## BeCdZn<sub>2</sub>S<sub>4</sub> (Cm), neutral S monovacancy (V<sub>S</sub>) (site 6 of 8), 32-atom supercell
HSE06 hybrid DFT results
calculated largest E<sub>g</sub> near the Fermi energy: 2.255 eV
calculated electronic gap between occupied and empty levels: 2.255 eV

## Sr9Sn3O2 (P-3m1)
HSE06 hybrid DFT results
calculated largest E<sub>g</sub> near the Fermi energy: 0.346 eV
calculated electronic gap between occupied and empty levels: 0.346 eV

## SrBiAsO<sub>5</sub> (P-1), Cl incorporated on the O sublattice (Cl<sub>O</sub>) (site 5 of 5), on 1 of 30 sublattice sites
GGA-PBEsol results
calculated largest E<sub>g</sub> near the Fermi energy: 1.355 eV
calculated electronic gap between occupied and empty levels: 0.571 eV

## tetragonal LaVO4 (I41/amd), Na substituting for V, 1 in 6
DD-r2SCANH results
calculated largest E<sub>g</sub> near the Fermi energy: 3.830 eV
calculated electronic gap between occupied and empty levels: 3.830 eV
total magnetization of the cell: 2 μ_B
highest spin magnetic moment among all atomic sites: 0.650 μ_B
lab value: undoped LaVO4 (monoclinic monazite, P21/c): band gap = 3.5 eV (powder)

## YHBr2 (R3m), neutral H interstitial, 28-atom cell
HSE06+D3(BJ) results
remark: doubtful: a hybrid seldom loses a moment, so this one has probably kept a false state from its start
calculated largest E<sub>g</sub> near the Fermi energy: 4.676 eV
calculated electronic gap between occupied and empty levels: 0.000 eV
total magnetization of the cell: 0.000 μ_B
highest spin magnetic moment among all atomic sites: 0.000 μ_B

## CsNaPbF<sub>6</sub> (P312)
DD-r2SCANH results
calculated largest E<sub>g</sub> near the Fermi energy: 9.728 eV
calculated electronic gap between occupied and empty levels: 9.728 eV

## MgSiO3 (Imm2), F substituting for O (site 1 of 4), 1 in 18
HSE06 hybrid DFT results
calculated largest E<sub>g</sub> near the Fermi energy: 5.853 eV
calculated electronic gap between occupied and empty levels: 0.000 eV
lab value: undoped MgSiO3 (enstatite, Pbca): band gap = 8.8 eV (300 K, normal-incidence specular reflectance)

## MgBi<sub>4</sub>O<sub>8</sub> (P1), Sn incorporated on the Bi sublattice (Sn<sub>Bi</sub>) (site 3 of 4), on 1 of 8 sublattice sites
TASK results
calculated largest E<sub>g</sub> near the Fermi energy: 2.149 eV
calculated electronic gap between occupied and empty levels: 0.000 eV

## Al<sub>8</sub>As<sub>7</sub>Sb (Pmm2), Hg incorporated on the Al sublattice (Hg<sub>Al</sub>) (site 6 of 6), on 1 of 16 sublattice sites
HSE06 hybrid DFT results
calculated largest E<sub>g</sub> near the Fermi energy: 1.269 eV
calculated electronic gap between occupied and empty levels: 0.000 eV

## Rb4KI5 (Immm), neutral Rb vacancy (site 2 of 2), 30-atom cell
DD-r2SCANH results
remark: doubtful: the k-mesh, or the interpolation on it, may be too coarse
calculated largest E<sub>g</sub> near the Fermi energy: 5.356 eV

## LuVNO (P4/mmm), neutral O vacancy, 32-atom cell
HSE06 hybrid DFT results
calculated largest E<sub>g</sub> near the Fermi energy: 1.792 eV
calculated electronic gap between occupied and empty levels: 1.792 eV
total magnetization of the cell: 0.000 μ_B
highest spin magnetic moment among all atomic sites: 2.499 μ_B

## GaAlAsSb (P1), neutral As monovacancy (V<sub>As</sub>) (site 2 of 3), 36-atom supercell
HSE06 hybrid DFT results
calculated largest E<sub>g</sub> near the Fermi energy: 0.369 eV
calculated electronic gap between occupied and empty levels: 0.000 eV

## Ba<sub>2</sub>LaNbO<sub>6</sub> (C2/m)
HSE06 hybrid DFT results
calculated largest E<sub>g</sub> near the Fermi energy: 4.615 eV
calculated electronic gap between occupied and empty levels: 4.615 eV

## gamma-Ba<sub>4</sub>Ta<sub>2</sub>O<sub>9</sub> (P6<sub>3</sub>/m), Mg incorporated on the Ba sublattice (Mg<sub>Ba</sub>) (site 2 of 3), on 1 of 8 sublattice sites
GW (G0W0 from HSE06) results
calculated largest E<sub>g</sub> near the Fermi energy: 5.811 eV
calculated electronic gap between occupied and empty levels: 5.811 eV

## Sn<sub>2</sub>Si<sub>3</sub>C<sub>2</sub>Ge<sub>3</sub> (C2)
HSE06 hybrid DFT results
calculated largest E<sub>g</sub> near the Fermi energy: 0.552 eV
calculated electronic gap between occupied and empty levels: 0.552 eV

## Ba<sub>2</sub>ZrTiO<sub>6</sub> (P4mm)
PBEsol+U results
calculated largest E<sub>g</sub> near the Fermi energy: 2.610 eV
calculated electronic gap between occupied and empty levels: 2.610 eV
lab value: Ba2ZrTiO6 (alloy, Pm-3m): band gap = 3.3 eV (diffuse reflectance)

## Ga4Al2P3As3 (Pm)
r2SCAN+rVV10 results
calculated largest E<sub>g</sub> near the Fermi energy: 1.536 eV
calculated electronic gap between occupied and empty levels: 1.536 eV

## In4Se3S, neutral In vacancy (site 3 of 8) in a sheet, 32-atom cell
r2SCAN+rVV10 results
remark: doubtful: the cells may differ in a second way, such as a distortion that only some of them made, so their differences needn't come from the stated change
calculated largest E<sub>g</sub> near the Fermi energy: 0.870 eV

## gamma-GaSe (R3m)
vdW-DF-cx results
calculated largest E<sub>g</sub> near the Fermi energy: 0.958 eV
calculated electronic gap between occupied and empty levels: 0.958 eV
lab value: band gap = 2.0 eV

## MgV<sub>3</sub>O<sub>4</sub>F<sub>4</sub> (Pm), neutral vanadium monovacancy (v<sub>V</sub>) (next to 6 O), 24-atom supercell
HSE06 hybrid DFT results
remark: doubtful
calculated largest E<sub>g</sub> near the Fermi energy: 1.348 eV

## BaPb<sub>2</sub>Ti<sub>3</sub>O<sub>9</sub> (Pm)
HSE06 hybrid DFT results
calculated largest E<sub>g</sub> near the Fermi energy: 3.253 eV
calculated electronic gap between occupied and empty levels: 3.253 eV

## Pb<sub>3</sub>SnSe<sub>2</sub>Te<sub>2</sub> (R3m), neutral Te monovacancy (V<sub>Te</sub>) (next to 6 Pb), 32-atom supercell
HSE06 hybrid DFT results
calculated largest E<sub>g</sub> near the Fermi energy: 0.469 eV
calculated electronic gap between occupied and empty levels: 0.469 eV

## Al<sub>4</sub>P<sub>3</sub>As (Pmm2), Ga incorporated on the Al sublattice (Ga<sub>Al</sub>) (next to 4 P), on 1 of 16 sublattice sites
HISS results
calculated largest E<sub>g</sub> near the Fermi energy: 2.352 eV
calculated electronic gap between occupied and empty levels: 2.352 eV

## BZO (I4/mcm)
GW (G0W0 from r2SCAN) results
calculated largest E<sub>g</sub> near the Fermi energy: 4.758 eV
calculated electronic gap between occupied and empty levels: 4.758 eV
lab value: BaZrO3 (cubic perovskite, Pm-3m): band gap = 5.3 eV

## zinc molybdate (P2/c), Si incorporated on the Zn sublattice (Si<sub>Zn</sub>), on 1 of 4 sublattice sites
GGA-PBEsol results
remark: doubtful: this method may have relaxed the cell to another structure than the given one
calculated largest E<sub>g</sub> near the Fermi energy: 1.999 eV
calculated electronic gap between occupied and empty levels: 0.000 eV
lab value: undoped ZnMoO4 (wolframite, P2/c): band gap = 3.22 eV

## K<sub>2</sub>B<sub>2</sub>Se<sub>7</sub> (P-1), neutral Se interstitial (Se<sub>i</sub>), 44-atom supercell
ωB97X results
calculated largest E<sub>g</sub> near the Fermi energy: 7.007 eV
calculated electronic gap between occupied and empty levels: 7.007 eV

## YScAlInN<sub>4</sub> (P2/m), neutral Y on the Sc site (Y<sub>Sc</sub>), 32-atom supercell
evGW0@r2SCAN results
calculated largest E<sub>g</sub> near the Fermi energy: 2.433 eV
calculated electronic gap between occupied and empty levels: 2.433 eV

## RbBiF6 (R-3), neutral F vacancy, 24-atom cell
r2SCAN+D3(BJ) results
calculated largest E<sub>g</sub> near the Fermi energy: 3.427 eV
calculated electronic gap between occupied and empty levels: 0.842 eV

## Mg<sub>23</sub>MnB<sub>8</sub>N<sub>24</sub> (I4mm)
HSE06 hybrid DFT results
calculated largest E<sub>g</sub> near the Fermi energy: 1.357 eV
calculated electronic gap between occupied and empty levels: 1.357 eV
highest spin magnetic moment among all atomic sites: 4.083 μ_B

## Ba<sub>2</sub>TiSnO<sub>6</sub> (Amm2)
HSE06 hybrid DFT results
calculated largest E<sub>g</sub> near the Fermi energy: 3.816 eV
calculated electronic gap between occupied and empty levels: 3.816 eV

## KAsSeO<sub>6</sub> (P312)
r2SCAN meta-GGA results
calculated largest E<sub>g</sub> near the Fermi energy: 3.491 eV
calculated electronic gap between occupied and empty levels: 3.491 eV

## MgCd<sub>5</sub>S<sub>6</sub> (R3)
r2SCAN-L results
calculated largest E<sub>g</sub> near the Fermi energy: 1.758 eV
calculated electronic gap between occupied and empty levels: 1.758 eV